Relaxed structures from a DFT study of B on O's site in LaAlO3 (R-3c)

They can include metastable forms and reference structures, such as a clean host or a free molecule. Learned potentials proposed many of the starting structures, and made any amorphous part.

A periodic cell (Al40BLa40O119, charge +4, atomic moments summing to 0.4 μB), relaxed in r2SCAN:
200
Lattice="-2.6844 -4.6495 13.1107 8.0532 7.7492 8.7405 -13.4219 1.5498 4.3702" pbc="T T T"
O 1.442 2.312 3.2
O -2.805 -0.015 3.297
La -0.068 -0.012 3.299
O -1.283 2.208 3.276
Al -7.973 1.503 4.245
Al -2.681 1.549 4.371
O 2.935 3.133 5.286
O -2.572 3.115 5.449
O -6.798 0.702 5.487
O -1.395 0.681 5.461
O -12.05 0.829 5.531
O -4.083 0.897 5.476
O 1.303 0.899 5.475
La -5.267 3.099 5.47
La -0.041 3.11 5.482
O -9.394 1.357 5.82
B -8.93 2.59 6.198
Al -5.333 -0.018 6.54
Al 2.693 4.649 6.544
Al -0.009 -0.008 6.557
O -9.353 3.328 7.27
O -1.296 -0.923 7.607
O -3.967 -0.71 7.637
O 1.418 3.681 7.554
O -3.979 3.76 7.62
O -6.707 3.933 7.646
O -1.276 3.964 7.634
O 4.083 3.955 7.624
O -6.654 -0.894 7.659
O -9.357 -0.605 7.666
O -5.414 1.517 7.699
La -2.682 1.539 7.657
O -0.15 1.519 7.67
O 2.512 6.16 7.714
La 5.349 6.202 7.651
La -7.76 1.298 7.975
Al -2.68 -1.564 8.719
Al 0.01 3.098 8.726
Al -10.777 3.106 8.789
Al -5.331 3.121 8.757
O -9.43 2.197 9.72
O -1.396 -2.413 9.813
O -13.278 0.024 9.794
O -2.564 0.022 9.8
La -0.015 0.006 9.816
O 1.293 2.228 9.818
La -2.669 4.647 9.833
La 2.689 4.648 9.829
O -5.241 4.682 9.797
O 0.178 4.685 9.765
O -1.399 6.893 9.846
O 3.969 6.888 9.843
O -4.078 -2.19 9.874
La -10.764 -0.041 9.89
O -7.886 -0.037 9.89
La -5.279 -0.03 9.901
O -4.057 2.26 9.852
O -6.727 2.42 9.897
O -1.385 2.471 9.864
La -7.983 4.673 9.906
O 6.673 7.08 9.87
O 1.274 7.159 9.914
Al -2.671 1.574 10.93
Al 2.684 1.563 10.923
Al -5.363 6.2 10.934
Al -0.004 6.197 10.927
Al 5.366 6.191 10.923
Al -8.049 1.542 10.997
La -2.767 -1.512 11.949
La -2.739 7.743 11.933
O -4.01 -3.828 11.992
O -10.883 -1.567 12.043
La -8.047 -1.557 12.043
O -0.16 -1.54 12.007
O -3.981 0.642 11.985
O 1.396 0.649 11.993
O -9.365 0.661 11.983
O -12.036 0.866 12.023
O -1.292 0.874 12.006
O -8.213 3.084 12.03
La -5.344 3.1 12.037
La 0 3.103 11.997
O 2.541 3.085 12.043
O -1.28 5.248 11.953
O -6.655 5.288 11.991
O 4.077 5.304 11.994
O -3.96 5.514 12.012
O 1.392 5.527 12.024
La 2.733 7.726 11.997
O -5.498 -1.572 12.058
O -6.663 0.874 12.058
La -10.745 3.084 12.06
O -2.828 3.07 12.085
O -5.47 7.708 12.092
O -0.237 7.691 12.144
Al -10.742 0.002 13.11
Al -5.383 0.021 13.141
Al -0.001 0.044 13.095
Al -8.061 4.648 13.116
Al -2.666 4.675 13.102
Al 2.691 4.653 13.102
O -2.703 -3.043 14.131
O -2.444 6.372 14.094
O -7.897 -3.063 14.17
La -5.38 -3.091 14.201
O -9.452 -0.863 14.201
O -4.11 -0.817 14.238
O -1.425 -0.657 14.208
O -12.124 -0.645 14.244
O -10.602 1.565 14.188
La -8.046 1.563 14.228
O -5.205 1.618 14.158
La -2.69 1.576 14.192
O 0.107 1.582 14.166
La 2.675 1.609 14.178
O -6.758 3.8 14.201
O -1.395 3.837 14.223
O 3.971 3.781 14.2
O -9.452 4.004 14.223
O 1.297 3.993 14.231
La 0.06 6.134 14.194
O -7.924 6.22 14.166
La -5.411 6.189 14.204
O 2.804 6.217 14.179
La 5.368 6.183 14.208
O -6.77 -0.616 14.255
O -4.055 4.087 14.265
Al -13.424 -1.547 15.255
Al -8.052 -1.541 15.299
Al -2.752 -1.519 15.311
Al -5.366 3.116 15.301
Al -0.008 3.108 15.295
Al -2.719 7.697 15.314
O -9.335 -2.469 16.345
O -14.766 -2.425 16.337
La -10.75 0.051 16.318
O -6.659 2.18 16.345
O -3.977 6.857 16.342
O -12.046 -2.251 16.434
O -6.656 -2.224 16.398
O -8.225 -0.028 16.443
La -5.375 0.021 16.392
O -2.786 -0.036 16.436
La -0.05 0.075 16.381
O -1.302 2.21 16.36
O -9.348 2.421 16.388
O -3.969 2.415 16.385
O 1.38 2.387 16.373
La -8.053 4.649 16.392
O -5.517 4.627 16.433
La -2.691 4.609 16.413
O -0.138 4.641 16.414
La 2.688 4.632 16.4
O 5.205 4.595 16.432
O -6.664 7.054 16.389
Al -2.69 1.548 17.491
Al 2.668 1.544 17.491
Al -8.053 1.561 17.482
Al 0 6.133 17.519
Al -5.378 6.194 17.485
La -13.818 -1.364 18.343
O -7.894 3.13 18.527
O -2.548 3.115 18.548
O 2.827 3.131 18.506
O -10.621 -1.522 18.551
O -12.138 0.678 18.6
O -6.767 0.683 18.578
O -1.388 0.671 18.571
O -9.444 0.945 18.617
O -4.081 0.897 18.595
O 1.282 0.95 18.639
La -5.37 3.103 18.572
La -0.006 3.09 18.598
O -4.077 5.338 18.568
O 1.287 5.307 18.585
O -1.404 5.547 18.597
O -6.765 5.569 18.62
Al -5.362 0.01 19.673
Al -10.665 0.15 19.666
Al -8.058 4.636 19.66
Al -2.689 4.641 19.664
Al 2.665 4.623 19.664
O -9.365 3.684 20.701
O -3.976 3.749 20.732
O 1.38 3.724 20.726
La -5.386 6.187 20.748
O -5.502 1.53 20.795
La -8.006 1.57 20.771
La -2.687 1.552 20.761
O -6.669 3.95 20.76
O -1.298 3.97 20.769
O -10.964 1.448 20.878
Al -5.364 3.104 21.843
Al 5.305 3.083 21.832
Al -0.01 3.102 21.864
La -8.077 4.657 22.925
O -5.231 4.673 22.915
La -2.686 4.663 22.889
O -9.45 2.249 22.967
O -6.766 2.465 22.977

A periodic cell (Al16BLa16O47, charge -1, atomic moments summing to 1.3 μB), relaxed in r2SCAN with forces of up to 0.15 eV/Å left:
80
Lattice="-5.3688 3.0997 8.7405 -5.3688 -3.0997 -8.7405 0 -6.1993 8.7405" pbc="T T T"
La -5.356 -3.098 -5.474
Al -8.028 -1.557 -4.382
O -5.114 -4.616 -3.347
O -6.739 -2.455 -3.313
O -4.065 -2.079 -3.161
Al -5.335 -3.093 -2.198
O -6.626 -4.056 -1.175
La -5.313 -6.196 -1.101
O -3.946 -3.758 -1.086
O -5.536 -1.576 -1.073
La -2.656 -1.553 -1.099
La -8.026 -1.544 -1.102
Al -8.023 -4.672 -0.026
Al -10.705 -0.008 -0.006
Al -5.346 -0.011 -0.009
O -6.732 -5.611 1.024
O -7.804 -3.153 1.038
O -9.448 -1.037 0.951
O -5.113 -7.786 1.146
O -4.054 -5.301 1.095
La -5.328 -3.097 1.089
O -2.509 -3.096 1.081
O -4.056 -0.899 1.069
O -6.73 -0.688 1.058
O -1.376 -0.641 1.107
Al -8.051 -1.668 2.121
Al -5.334 -6.192 2.185
Al -2.661 -1.541 2.18
O -6.634 -7.095 3.248
O -5.541 -4.633 3.236
O -9.333 -2.636 3.158
La -8.018 -4.673 3.273
La -2.647 -4.627 3.269
O -3.934 -2.454 3.253
O -6.6 -2.272 3.254
O -1.263 -2.199 3.287
B -8.221 0 3.267
La -5.396 0.007 3.271
O -2.829 0 3.269
O -3.96 -6.672 3.378
Al -5.343 -3.11 4.349
Al -2.661 -7.631 4.415
Al -10.703 -3.109 4.351
O -9.429 -4.002 5.446
O -4.061 -4.007 5.424
La -8.006 -1.544 5.422
O -5.194 -1.544 5.446
La -2.667 -1.536 5.441
O -7.873 -6.201 5.46
La -5.359 -6.19 5.457
O -2.442 -6.145 5.506
O -6.736 -3.755 5.476
O -1.367 -3.689 5.507
O -6.719 0.699 5.481
O -4.047 0.899 5.477
Al -8.028 -4.645 6.554
Al -2.655 -4.625 6.566
Al -5.345 0.016 6.551
O -3.946 -5.56 7.628
O -9.309 -5.544 7.628
O -8.18 -3.1 7.638
La -5.368 -3.093 7.638
O -2.882 -3.099 7.639
O -6.629 -0.899 7.62
O -5.539 1.579 7.61
O -6.62 -5.293 7.655
O -1.251 -5.237 7.71
O -3.951 -0.636 7.663
Al -8.03 -1.554 8.725
O -5.197 -4.651 9.84
La -2.666 -4.663 9.836
O -6.733 -2.439 9.799
La -5.364 -0.02 9.82
La -8.006 -4.652 9.854
O -4.053 -2.196 9.86
Al -5.341 -3.083 10.933
O -6.595 -3.903 12.035
O -3.935 -3.746 12.031
O -5.541 -1.562 12.037
La -5.328 -3.105 14.194

A periodic cell (Al40BLa40O119, charge -1, atomic moments summing to 1.2 μB), relaxed in r2SCAN:
200
Lattice="-2.6844 -4.6495 13.1107 8.0532 7.7492 8.7405 -13.4219 1.5498 4.3702" pbc="T T T"
O -2.847 0 3.278
La -0.003 0.001 3.28
O -1.271 2.201 3.273
O 1.392 2.633 3.366
Al -8.04 1.536 4.359
Al -2.678 1.552 4.373
O -9.437 0.831 5.382
La -2.67 -1.546 5.462
O -6.768 0.633 5.455
O -1.413 0.641 5.464
O -4.094 0.913 5.468
O -7.908 3.081 5.489
La -5.368 3.093 5.472
O -2.526 3.102 5.468
La -0.006 3.121 5.47
O 2.881 3.151 5.504
O 1.253 1.029 5.586
Al -5.357 0.001 6.559
Al 0.013 0.016 6.566
Al -2.682 4.652 6.561
Al 2.695 4.662 6.564
O -1.249 -0.935 7.623
O -9.269 -0.763 7.592
B -10.878 1.549 7.648
La -8.09 1.55 7.647
O -5.517 1.549 7.648
O 1.418 3.734 7.646
O -6.607 4.02 7.646
La 5.379 6.195 7.645
O -6.603 -0.922 7.652
O -3.93 -0.631 7.652
O -0.2 1.534 7.708
La -2.681 1.555 7.654
O -3.938 3.736 7.652
O -9.273 3.862 7.703
O -1.264 4.017 7.663
O 4.113 4.018 7.67
Al -2.669 -1.548 8.74
Al -5.36 3.097 8.74
Al 0.004 3.1 8.752
Al -10.744 3.219 8.805
O -1.402 -2.461 9.823
O -4.088 -2.173 9.845
O -13.206 0.027 9.791
La -10.708 0.006 9.811
O -7.908 0.014 9.808
La -5.366 0.004 9.828
O -2.493 0.008 9.825
La 0.017 0.001 9.834
O -4.092 2.182 9.83
O 1.276 2.191 9.839
O -6.768 2.462 9.843
La -8.036 4.644 9.832
O -5.196 4.646 9.835
La 2.697 4.646 9.835
La -2.678 4.653 9.835
O 0.184 4.652 9.827
O -1.404 6.829 9.817
O 3.96 6.832 9.828
O 1.283 7.102 9.822
O 6.64 7.11 9.833
O -9.44 2.264 9.913
O -1.414 2.491 9.867
Al -5.352 -3.093 10.932
Al -8.04 1.559 10.937
Al -2.674 1.552 10.93
Al -5.363 6.203 10.918
Al 0.017 6.193 10.915
Al 5.379 6.196 10.927
O -3.935 -3.71 12.045
O -10.884 -1.564 12.034
La -8.046 -1.551 12.016
O -5.535 -1.55 12.019
La -2.661 -1.551 12.025
La -13.397 -1.544 12.013
O -0.151 -1.537 12.003
O -9.299 0.628 12.024
O -3.937 0.626 12.008
O 1.43 0.64 12.014
O -11.994 0.905 12.027
O -6.621 0.902 12.014
O -1.254 0.922 12.028
La -10.72 3.1 12.021
La -5.367 3.099 12.021
O -2.858 3.095 12.026
La 0.015 3.1 12.019
O 2.536 3.097 12.023
O -6.626 5.289 12.016
O -1.253 5.271 11.993
O 4.108 5.288 12.012
O -3.948 5.565 12.017
O 1.434 5.556 12.017
La -2.666 7.749 12.014
O -0.12 7.746 11.98
La 2.693 7.744 12.019
O -5.564 7.77 11.962
O -8.176 3.095 12.057
Al -10.724 -0.003 13.111
Al -5.356 -0.009 13.107
Al 0.013 -0.001 13.111
Al -8.042 4.649 13.12
Al -2.675 4.634 13.101
Al 2.699 4.649 13.11
Al -5.354 9.285 13.103
O -4.112 8.272 14.082
O -7.883 -3.103 14.206
La -5.356 -3.105 14.207
O -2.47 -3.126 14.248
O -9.462 -0.918 14.204
O -4.087 -0.938 14.179
O -12.142 -0.637 14.207
O -6.776 -0.638 14.211
O -1.412 -0.633 14.199
O -10.562 1.548 14.207
La -8.043 1.548 14.208
O -5.191 1.541 14.202
La -2.679 1.547 14.207
O 0.186 1.546 14.207
La 2.703 1.551 14.205
O -6.774 3.735 14.21
O -1.397 3.72 14.191
O 3.969 3.739 14.198
O -9.46 4.013 14.219
O -4.097 4.006 14.22
O 1.287 4.008 14.205
O -2.485 6.147 14.16
O -7.885 6.196 14.209
La -5.371 6.178 14.201
La 0.017 6.2 14.202
O 2.862 6.197 14.204
Al -2.688 7.629 15.231
Al -8.045 -1.552 15.299
Al -13.408 -1.548 15.296
Al -2.674 -1.531 15.309
Al -10.726 3.098 15.3
Al -5.367 3.091 15.307
Al 0.023 3.093 15.294
O -3.974 6.664 16.302
O -14.678 -2.454 16.379
O -9.308 -2.459 16.394
O -11.986 -2.184 16.384
O -6.633 -2.192 16.396
La -10.732 -0.003 16.39
O -8.215 -0.01 16.392
La -5.368 -0.007 16.39
O -2.897 0.05 16.354
La 0.034 0.021 16.388
O -6.633 2.151 16.374
O -1.257 2.188 16.38
O -9.31 2.458 16.396
O -3.952 2.479 16.409
O 1.445 2.459 16.39
La -8.051 4.65 16.391
O -5.587 4.599 16.431
La -2.651 4.626 16.388
O -0.11 4.608 16.407
La 2.701 4.647 16.388
O 5.212 4.656 16.393
O -6.636 7.101 16.398
Al -8.043 1.541 17.479
Al -2.683 1.554 17.478
Al 2.71 1.558 17.479
Al -5.358 6.179 17.471
Al 0.021 6.179 17.472
La -13.393 -1.558 18.593
O -12.137 0.641 18.56
O -6.784 0.634 18.575
O -1.413 0.643 18.562
O -9.459 0.902 18.567
O -4.097 0.914 18.586
O 1.286 0.93 18.58
O -7.876 3.104 18.57
La -5.356 3.099 18.573
O -2.509 3.098 18.575
La 0.014 3.102 18.571
O 2.874 3.107 18.58
O -4.095 5.285 18.581
O 1.282 5.295 18.579
O -6.771 5.589 18.601
O -1.397 5.551 18.584
Al -10.719 0.018 19.673
Al -2.671 4.648 19.666
Al -8.034 4.659 19.671
O -10.848 1.594 20.729
La -2.676 1.548 20.758
O -0.155 1.549 20.755
La -8.045 1.554 20.762
O -5.527 1.552 20.757
O -3.932 3.728 20.756
O 1.433 3.732 20.754
O -9.29 3.756 20.763
O -6.614 4.02 20.76
O -1.25 4.009 20.762
Al -5.356 3.1 21.847
Al 0.014 3.096 21.849
O -9.46 2.174 22.921
O -6.776 2.462 22.938
O -5.191 4.649 22.94
La -2.669 4.644 22.94
La -8.034 4.653 22.944

A periodic cell (Al16BLa16O47, charge -1, atomic moments summing to 1.3 μB), relaxed in r2SCAN with forces of up to 0.19 eV/Å left:
80
Lattice="-5.3688 3.0997 8.7405 -5.3688 -3.0997 -8.7405 0 -6.1993 8.7405" pbc="T T T"
La -5.34 -3.083 -5.502
O -5.304 -4.515 -3.481
O -6.788 -2.276 -3.179
O -4.12 -2.051 -3.172
Al -5.371 -3.085 -2.206
O -6.647 -4.062 -1.174
O -3.971 -3.924 -1.225
La -5.363 -6.206 -1.109
La -8.059 -1.532 -1.12
La -2.698 -1.54 -1.1
O -5.415 -1.667 -0.948
Al -5.384 -0.008 -0.019
O -8.044 -3.022 0.85
O -2.684 -2.998 0.941
O -5.35 -7.659 0.955
O -6.778 -0.673 1.04
O -4.105 -5.267 1.077
La -5.372 -3.096 1.066
O -9.488 -0.775 1.126
O -1.425 -0.628 1.084
O -6.778 -5.364 1.188
O -4.091 -0.712 1.188
Al -8.073 -1.67 2.117
Al -5.372 -6.179 2.169
Al -2.692 -1.54 2.173
O -9.374 -2.634 3.146
O -6.639 -2.534 3.06
O -6.651 -7.102 3.245
O -3.978 -6.916 3.165
La -2.688 -4.64 3.243
O -3.968 -2.451 3.244
O -1.295 -2.372 3.15
La -5.415 0.024 3.235
La -8.059 -4.673 3.254
O -5.36 -4.756 3.42
B -8.059 -0.095 3.397
O -2.703 -0.088 3.391
Al -5.384 -3.099 4.337
Al -2.691 -7.638 4.42
O -8.055 -6.104 5.321
O -2.684 -6.012 5.314
O -5.435 -1.414 5.255
La -8.066 -1.56 5.447
La -2.692 -1.536 5.433
La -5.387 -6.176 5.457
O -6.777 -3.737 5.472
O -1.405 -3.676 5.501
O -4.092 0.911 5.453
O -9.464 -3.814 5.568
O -4.106 -3.755 5.587
O -6.758 0.967 5.663
Al -8.059 -4.641 6.548
Al -5.383 0.018 6.53
Al -2.699 -4.616 6.552
O -6.655 -5.471 7.516
O -1.286 -5.473 7.517
O -3.983 -0.872 7.468
O -9.339 -5.555 7.611
O -3.981 -5.563 7.615
La -5.388 -3.097 7.639
O -6.654 -0.913 7.606
O -8.069 -3.199 7.778
O -2.708 -3.221 7.811
O -5.351 1.436 7.782
Al -8.058 -1.55 8.717
Al -2.696 -1.564 8.7
O -5.382 -4.554 9.694
La -2.696 -4.653 9.839
O -4.108 -2.175 9.836
La -5.381 0.002 9.819
La -8.059 -4.667 9.87
O -6.782 -2.261 9.927
Al -5.376 -3.08 10.919
O -3.958 -3.922 11.881
O -6.624 -3.922 12.017
O -5.423 -1.657 12.167
Al -2.687 -4.651 13.091
Al -5.373 -0.004 13.083
La -5.375 -3.097 14.186
Al -5.376 -3.109 17.452

A periodic cell (Al40BLa40O119, charge -1, atomic moments summing to 1.2 μB), relaxed in r2SCAN:
200
Lattice="-2.6844 -4.6495 13.1107 8.0532 7.7492 8.7405 -13.4219 1.5498 4.3702" pbc="T T T"
O -2.82 -0.049 3.347
La 0.004 0.005 3.272
O -1.271 2.171 3.265
O 1.399 2.55 3.286
Al -8.051 1.535 4.356
Al -2.69 1.551 4.371
O -9.46 0.865 5.385
O -2.578 3.151 5.397
O 2.816 3.215 5.413
La -2.681 -1.539 5.461
O -6.794 0.703 5.522
O -1.44 0.704 5.524
O -4.118 0.943 5.472
La -5.382 3.098 5.47
La -0.019 3.133 5.465
O 1.225 1.068 5.603
Al -5.367 -0.001 6.557
Al -0.001 0.019 6.567
Al -2.695 4.652 6.56
Al 2.683 4.661 6.565
O -1.251 -0.964 7.616
O -6.603 -0.949 7.646
O -3.928 -0.704 7.582
La -8.092 1.546 7.635
O -3.94 3.708 7.644
O 1.417 3.702 7.637
O -6.609 3.941 7.575
O 4.116 3.936 7.599
O -1.265 3.954 7.601
La 5.373 6.19 7.645
B -10.836 1.499 7.719
O -5.475 1.496 7.723
La -2.691 1.55 7.651
O -9.276 3.814 7.686
O 2.568 6.14 7.724
O -0.18 1.484 7.779
Al -2.683 -1.548 8.739
Al -5.374 3.097 8.739
Al -0.01 3.099 8.75
Al -10.759 3.21 8.815
O -13.26 0.078 9.726
O -7.99 0.075 9.718
La -10.725 0.003 9.83
La -5.382 0.008 9.825
La -0.003 0.001 9.836
O -2.555 0.061 9.75
O -6.794 2.491 9.848
La 2.685 4.648 9.837
La -8.057 4.651 9.827
O -5.263 4.703 9.752
La -2.695 4.657 9.83
O 0.133 4.7 9.755
O 1.258 7.134 9.83
O 6.614 7.143 9.838
O -1.43 -2.391 9.89
O -4.112 -2.141 9.853
O -4.119 2.262 9.902
O 1.25 2.254 9.902
O -1.438 2.523 9.875
O -1.432 6.895 9.879
O 3.933 6.903 9.894
O -9.465 2.363 9.999
Al -5.365 -3.091 10.932
Al -8.056 1.561 10.934
Al -2.687 1.551 10.93
Al -5.376 6.199 10.917
Al 0.004 6.191 10.912
Al 5.368 6.199 10.926
O -6.621 0.813 11.931
O -3.947 5.479 11.942
O -3.931 -3.792 11.966
La -8.052 -1.556 12.019
La -2.674 -1.558 12.027
La -13.411 -1.55 12.015
O -9.302 0.6 12.017
O -3.937 0.593 12
O 1.431 0.607 12.01
O -11.993 0.844 11.967
O -1.251 0.847 11.955
La -10.733 3.102 12.033
La -5.376 3.096 12.019
La 0.003 3.091 12.018
O -1.252 5.237 11.984
O -6.628 5.256 12.006
O 4.11 5.255 12.003
O 1.437 5.487 11.952
O -5.519 7.706 12.048
La -2.682 7.746 12.015
La 2.683 7.74 12.017
O -10.852 -1.612 12.103
O -5.489 -1.614 12.108
O -0.12 -1.593 12.08
O -8.123 3.032 12.143
O -2.815 3.035 12.111
O 2.566 3.046 12.092
O -0.091 7.693 12.05
Al -10.738 -0.002 13.114
Al -5.369 -0.008 13.105
Al -0.002 -0.002 13.111
Al -8.049 4.646 13.121
Al -2.687 4.633 13.101
Al 2.688 4.646 13.109
Al -5.367 9.285 13.102
O -7.935 -3.051 14.131
O -10.616 1.596 14.142
O -5.258 1.6 14.118
O 0.12 1.598 14.13
O -2.558 6.21 14.068
O 2.807 6.247 14.13
O -7.941 6.252 14.131
La -5.369 -3.1 14.209
O -2.534 -3.068 14.167
O -12.169 -0.607 14.215
O -6.804 -0.606 14.216
O -1.44 -0.598 14.204
La -8.057 1.553 14.212
La -2.693 1.552 14.212
La 2.685 1.553 14.205
O -9.482 4.043 14.226
O -4.119 4.037 14.227
O 1.266 4.035 14.214
La -5.377 6.192 14.197
La 0.009 6.2 14.186
O -4.136 8.363 14.169
O -9.491 -0.852 14.269
O -4.117 -0.857 14.253
O -6.8 3.816 14.284
O -1.417 3.805 14.267
O 3.944 3.803 14.261
Al -2.685 7.626 15.236
Al -8.059 -1.551 15.298
Al -13.421 -1.548 15.298
Al -2.689 -1.528 15.306
Al -10.738 3.096 15.303
Al -5.378 3.096 15.305
Al 0.014 3.09 15.297
O -1.214 6.873 16.242
O -11.983 -2.251 16.317
O -6.63 -2.255 16.329
O -9.306 2.395 16.335
O -3.952 2.403 16.335
O 1.449 2.373 16.314
O -3.974 6.643 16.295
O -6.632 7.038 16.332
O -14.678 -2.487 16.371
O -9.307 -2.493 16.384
La -10.745 -0.009 16.392
La -5.375 -0.008 16.389
O -2.859 -0.006 16.438
La 0.018 0.01 16.386
O -6.634 2.125 16.365
O -1.259 2.158 16.373
La -8.053 4.645 16.394
La -2.661 4.621 16.388
La 2.688 4.643 16.384
O -8.187 -0.06 16.464
O -0.053 4.542 16.498
O -5.549 4.552 16.505
O 5.243 4.601 16.469
Al -8.056 1.542 17.48
Al -2.695 1.557 17.48
Al 2.695 1.557 17.479
Al -5.367 6.184 17.471
Al 0.008 6.178 17.47
O -10.645 -1.515 18.52
O -2.573 3.15 18.503
O -7.926 3.151 18.504
O 2.805 3.17 18.495
La -13.41 -1.563 18.606
O -12.168 0.709 18.629
O -6.81 0.699 18.636
O -1.438 0.72 18.634
O -9.486 0.937 18.575
O -4.122 0.944 18.593
O 1.264 0.963 18.594
La -5.37 3.103 18.576
La 0.001 3.104 18.578
O -4.118 5.357 18.645
O -6.793 5.618 18.606
O -1.419 5.575 18.588
O 1.257 5.387 18.657
Al -10.732 0.014 19.672
Al -2.684 4.648 19.666
Al -8.047 4.658 19.671
O -3.935 3.702 20.749
O 1.432 3.698 20.744
O -1.249 3.936 20.695
O -6.614 3.954 20.698
O -10.816 1.529 20.815
La -8.06 1.548 20.759
O -5.5 1.504 20.826
La -2.683 1.545 20.762
O -9.293 3.723 20.753
Al -5.37 3.1 21.848
Al 0.001 3.094 21.85
O -6.801 2.491 22.946
La -2.686 4.646 22.943
La -8.052 4.654 22.945
O -5.248 4.699 22.872
O -9.486 2.26 22.996

A periodic cell (Al16BLa16O47, charge +1, atomic moments summing to 1.2 μB), relaxed in r2SCAN:
80
Lattice="-5.3688 3.0997 8.7405 -5.3688 -3.0997 -8.7405 0 -6.1993 8.7405" pbc="T T T"
La -5.512 -3.196 -5.485
O -5.436 -4.571 -3.375
O -6.754 -2.237 -3.166
O -4.014 -2.225 -3.147
Al -5.376 -3.094 -2.166
La -5.401 -6.198 -1.119
O -4.04 -4.012 -1.141
O -6.699 -3.926 -1.083
La -8.081 -1.572 -1.101
O -5.31 -1.623 -0.975
La -2.72 -1.569 -0.991
Al -2.706 -4.671 0.023
Al -5.392 -0.014 0.012
Al -0.028 -0.009 -0.003
O -5.52 -7.675 0.989
O -8.199 -3.058 0.958
O -2.831 -3.068 1.042
O -6.776 -0.81 1.014
O -4.055 -5.504 1.135
La -5.409 -3.075 1.083
O -1.43 -0.754 1.081
O -6.803 -5.282 1.227
O -9.485 -0.716 1.167
O -4.099 -0.702 1.219
Al -5.498 -6.164 2.098
Al -8.101 -1.614 2.113
Al -2.742 -1.564 2.205
O -3.635 -7.817 3.135
O -6.698 -2.449 3.135
O -1.342 -2.426 3.176
B -8.235 0.229 3.233
O -6.57 -7.054 3.325
La -8.11 -4.629 3.282
La -2.665 -4.594 3.26
O -9.376 -2.421 3.272
O -4.022 -2.374 3.323
La -5.385 0.029 3.278
O -5.185 -4.833 3.403
O -2.648 -0.075 3.379
Al -5.391 -3.094 4.383
Al -0.013 -3.103 4.374
Al -2.684 1.548 4.37
Al -2.568 -7.606 4.649
O -2.907 -6.011 5.32
O -8.137 -6.132 5.364
O -6.77 -3.853 5.4
O -5.552 -1.437 5.351
O -4.084 0.826 5.433
La -5.428 -6.199 5.515
O -1.397 -3.813 5.459
La -8.096 -1.532 5.481
La -2.712 -1.545 5.481
O -9.446 -3.779 5.574
O -4.102 -3.695 5.639
O -6.732 0.971 5.733
Al -8.057 -4.633 6.525
Al -2.716 -4.628 6.57
Al -5.384 0.013 6.58
O -1.331 -5.566 7.505
O -6.688 -5.499 7.538
O -4.01 -0.909 7.496
O -4.009 -5.459 7.701
O -9.37 -5.436 7.662
O -7.959 -3.137 7.691
La -5.383 -3.079 7.658
O -6.69 -0.8 7.716
O -2.58 -3.188 7.776
O -5.243 1.467 7.777
Al -2.718 -1.561 8.727
La -8.028 -4.662 9.665
La -2.735 -4.666 9.822
O -5.497 -4.616 9.794
O -4.114 -2.299 9.783
La -5.385 -0.014 9.828
O -6.781 -2.264 9.971
Al -5.382 -3.098 10.955
O -3.927 -3.938 11.879
O -5.282 -1.6 12.111
O -6.587 -3.854 12.205
La -5.311 -3.07 14.236

A periodic cell (Al16BLa16O47, charge +3), relaxed in r2SCAN with forces of up to 0.24 eV/Å left:
80
Lattice="-5.3688 3.0997 8.7405 -5.3688 -3.0997 -8.7405 0 -6.1993 8.7405" pbc="T T T"
La -5.396 -3.1 -5.456
O -6.697 -2.398 -3.354
O -4.017 -2.336 -3.284
O -5.318 -4.71 -3.195
Al -5.381 -3.093 -2.183
O -5.433 -1.503 -1.159
La -5.418 -6.24 -1.058
O -6.751 -3.833 -1.105
La -8.021 -1.547 -1.132
O -4.063 -3.831 -0.991
La -2.696 -1.539 -1.046
Al -2.682 -4.655 0.049
Al -8.033 -4.645 0.021
O -9.359 -0.894 0.918
O -6.65 -5.547 0.959
O -3.962 -0.825 1.006
La -5.333 -3.119 1.054
O -1.266 -0.857 1.091
O -6.703 -0.785 1.095
O -5.24 -7.827 1.201
O -3.974 -5.426 1.18
O -2.602 -3.153 1.164
O -7.865 -3.206 1.267
Al -8.136 -1.609 2.03
Al -5.371 -6.174 2.193
Al -2.634 -1.572 2.167
La -5.007 0.085 3.126
O -5.575 -4.442 3.168
O -9.479 -2.255 3.202
O -4.115 -2.249 3.248
O -2.64 0.069 3.177
O -6.743 -6.897 3.262
La -8.076 -4.7 3.291
La -2.651 -4.621 3.263
O -4.096 -6.826 3.416
O -1.412 -2.279 3.393
O -6.989 -1.592 3.522
B -7.518 -0.303 3.717
Al -8.012 -7.729 4.38
Al -2.777 -7.584 4.379
Al -0.01 -3.103 4.361
Al -5.268 -3.116 4.47
O -6.93 0.341 4.821
O -3.954 -4.062 5.32
O -9.359 -3.951 5.378
O -4.039 0.722 5.431
O -7.968 -6.254 5.539
La -5.4 -6.2 5.495
O -1.289 -3.924 5.502
O -6.705 -3.829 5.465
La -2.623 -1.579 5.496
O -2.491 -6.322 5.616
O -5.164 -1.671 5.629
La -8.224 -1.737 5.752
Al -8.054 -4.687 6.57
Al -2.665 -4.671 6.56
Al -5.275 -0.094 6.603
O -5.56 1.589 7.403
O -9.446 -5.437 7.597
O -4.057 -5.404 7.609
O -2.786 -3.031 7.552
O -6.777 -0.74 7.55
O -6.727 -5.349 7.712
O -8.158 -3.12 7.676
La -5.331 -3.129 7.691
O -1.375 -5.313 7.796
O -4.032 -0.623 7.837
Al -5.368 -6.196 8.723
Al -5.371 3.081 8.719
O -6.64 -2.365 9.714
La -8.04 -4.633 9.8
La -2.623 -4.602 9.785
La -5.395 -0.027 9.846
O -5.273 -4.681 9.881
O -3.962 -2.357 9.871
Al -5.371 -3.084 10.918
O -5.438 -1.499 11.947
O -6.809 -3.816 11.953
O -4.046 -3.805 12.105
La -5.329 -3.054 14.199
